First-principles data

DFT (LDA) run on ordered Sc₀.₅Al₀.₅N (C2/m, monoclinic), +4.5% shear strain between [010] and [100] finished: calculated band gap = 0.6 eV
DFT (LDA) run on LaBaPI₂ (P6̄m2, hexagonal), at 6 GPa (remark: doubtful: the gap is so narrow that the bands may be crossed or inverted) finished: calculated band gap = 0.0 eV
GW (G₀W₀@PBE) run on ordered Hf₀.₇₅Ti₀.₂₅O₂ (P4̄m2, tetragonal), on the lattice of Hf3ZrO8 finished: calculated band gap = 3.7 eV
HSE03 run on InGaAl2As2Sb2 (Pm), -2.4% biaxial strain in the (001) plane (remark: doubtful: the step to a band edge, which was taken from another method's bands, may not hold here) finished: calculated band gap = 0.0 eV
DFT-PBEsol run on MoSe2, sheet, -3% biaxial strain in its plane finished: calculated band gap = 1.4 eV
DFT-PBE run on GeSi₂O₆ (C2, monoclinic), -0.8% uniaxial strain along [001] finished: calculated band gap = 4.6 eV
HSE06@PBE run on fluorite CdF₂ finished: calculated band gap = 5.3 eV [expt.: band gap = 7.8 eV (an indirect gap, at an unstated temperature)]
DFT-r2SCAN run on h-BN (P63/mmc), +1.5% biaxial strain in the (0001) plane finished: calculated band gap = 4.0 eV [expt.: unstrained BN (hexagonal, P63/mmc): band gap = 6.4 eV (approximate)]